DFT results

In experiments on bulk In3PAs2 (alloy, F-43m), the band gap is 0.7 eV (0 K, transmission edge and photoluminescence). DFT-HSE06 gives the (11-20) surface plane of In₃PAs₂ (space group P3m1) (8.5 Å thin film) a theoretical energy gap of 1.7 eV.